Computed values

With r2SCAN+D3(BJ), we obtain for monoclinic HfSe3 (P2_1/m) ((001)-plane biaxial strain: -3%, cell clamped out of plane) a calculated band-gap energy of 0.00 eV. Experimentally, unstrained HfSe3 (P21/m) has a band gap of 1.02 eV.